Simulation summary

Compound  Symmetry  Theory  V/N [Å³/atom]  experiment
dimolybdenum carbide  Pbcn  HISS  12.0  -
sodium niobate  P4mm  DFT-r2SCAN  12.4  NaNbO3 (Pbcm): volume = 11.88 Å³/atom (diffraction)